With r2SCAN, we obtain for tetragonal AlIn₄P₅ in I-4m2, no. 119 a ΔEf of -0.43 eV per atom.
Calculations on monoclinic BiMn₂Na₃O₆ in C2, no. 5 (+2.25% (001) biaxial strain, out-of-plane dimension fixed) with HSE06 yield a calculated VBM–CBM gap of 2.29 eV.
With r2SCAN, we obtain for tetragonal Ni₂PtCoSi₄ in I4mm, no. 107 a c33 of 229.7 GPa, a c44 of 59.02 GPa, a ν_VRH of 0.328, a vL (polycrystal) of 5.607 km s⁻¹, a polycrystalline transverse sound velocity of 2.840 km s⁻¹ and a Debye temperature from elastic constants of 414.1 K.
Calculations on Ca2Sn3O8 in C2/m with PBEsol yield a bulk modulus B0 of 116 GPa.
Calculations on tetragonal PbSn₄Se₅ in I4/m, no. 87 with r2SCAN yield a ΔEf of -0.46 eV per atom.
Calculations on cubic LiNi₄Sc in F-43m, no. 216 with SevenNet-l3i5 (machine-learned potential) yield a vL (polycrystal) of 5.955 km s⁻¹, a polycrystalline transverse sound velocity of 3.079 km s⁻¹ and a Debye temperature from elastic constants of 437.9 K.
With r2SCAN+D3(BJ), we obtain for monoclinic Te in C2/c, no. 15 a volume per atom of 39.1 A^3/atom. As measured, Te (P3121) has a volume of 33.99 Å³/atom (diffraction).
With PBEsol, we obtain for rhombohedral TiZrMg₂O₆ in R3, no. 146 (biaxial ε∥ = +3%, (11-20) plane) a median ħω of optical transitions of 6.889 eV, an elastic strain energy of 16.02 meV per atom and an average in-plane stress (σxx + σyy)/2 (tensile > 0) of 7.835 GPa.
Calculations on hexagonal Kr in P6₃/mmc, no. 194 with optB86b-vdW yield an energy relative to fcc of -0.05 meV per atom.
Calculations on monoclinic Ir₂CoGe₄ in C2/m, no. 12 with MACE-MPA-0 (machine-learned potential) yield a shear modulus (VRH average) of 63.16 GPa, an E_VRH of 163.4 GPa, a ν_VRH of 0.294, a vL (polycrystal) of 4.424 km s⁻¹, a polycrystalline transverse sound velocity of 2.390 km s⁻¹ and a Debye temperature from elastic constants of 316.9 K.
With PBEsol, we obtain for Mo3Al2C in P4132 (+1.6% uniaxial strain along [111]) a density of electronic states g(E) within roughly 0.4 eV on either side of the Fermi level of 0.669 states/eV per atom, an elastic strain energy of 3.155 meV per atom and a stress along the uniaxial loading direction (positive for tension) of 5.021 GPa.
With PBEsol, we obtain for cubic FeCeSrBaO₆ in F-43m, no. 216 a density of electronic states g(E) within roughly 0.2 eV on either side of the Fermi level of 0.483 states/eV per atom, a spin polarisation near the Fermi level of -100 % and a highest spin magnetic moment among all atomic sites of 1.737 μ_B.
Calculations on monoclinic Sn₂SeTe in P2₁/m, no. 11 (fixed Ge₂SeTe cell) with r2SCAN+rVV10 yield a density of electronic states g(E) within roughly 0.2 eV on either side of the Fermi level of 0.188 states/eV per atom.
With HSE06, we obtain for CaBi2O6 in P-31m (+0.5% biaxial strain in the (10-10) plane) a unit-cell parameter c of 5.071 angstrom, a mass per unit volume of 6.884 g/cm^3, an average nearest-neighbor distance of 2.134 angstrom, a minimum first-shell coordination distance d_min of Bi of 2.096 angstrom, a longest Bi–X distance (X = first-shell neighbor) of 2.103 angstrom and an out-of-plane strain ε⊥ for the (10-10) orientation of -0.373 %.
With PBEsol, we obtain for cubic Pd₅Eu in F-43m, no. 216 a density of electronic states g(E) within roughly 0.2 eV on either side of the Fermi level of 2.524 states/eV per atom, a spin polarisation near the Fermi level of 71.00 % and a highest spin magnetic moment among all atomic sites of 6.350 μ_B.
With r2SCAN, we obtain for tetragonal Sr₃AsClBr₂ in P4/mmm, no. 123 an electron effective mass m* of 0.41 mₑ.
With HSE06+D3(BJ), we obtain for trigonal PtZr₃S₆Se₂ in P3m1, no. 156 a calculated VBM–CBM gap of 1.03 eV.
With PET-OMat-S (machine-learned potential), we obtain for hexagonal Ni₆PdMn in P-6m2, no. 187 a volume per atom of 11.7 A^3/atom.
With SOGGA11, we obtain for tetragonal Np in P4/nmm, no. 129 (+3.6% (001) biaxial strain, out-of-plane dimension fixed) (remark: without LO-TO splitting) a highest Γ-point phonon frequency of 146 cm⁻¹.
With MACE-MPA-0 (machine-learned potential), we obtain for tetragonal Al₇Ni₃Pt₂Co₂ in P4/mmm, no. 123 a ΔEf of -0.72 eV per atom.
With PET-OMat-S (machine-learned potential), we obtain for trigonal Al₂CuNiIr in P3m1, no. 156 (pressure: 3 GPa) a volume per atom of 14.1 A^3/atom.
With rev-vdW-DF2, we obtain for hexagonal HfClI₃ in P6₃mc, no. 186 a ΔEf of -1.34 eV per atom.
Calculations on cubic Mn₃NbTe₄ in P-43m, no. 215 with PBEsol yield a volume per atom of 27.1 A^3/atom.
With r2SCAN, we obtain for Zr2S in P63/mmc (at 10 GPa) a (V − V0)/V0 of -6.819 %.